MgV2O5 (Cmcm): theory against experiment

Highest zone-center phonon (calculated without LO-TO splitting): lab: 1002 cm⁻¹ (Raman scattering) | calculated: r²SCAN+U 1023 cm⁻¹; PBEsol+U 1009 cm⁻¹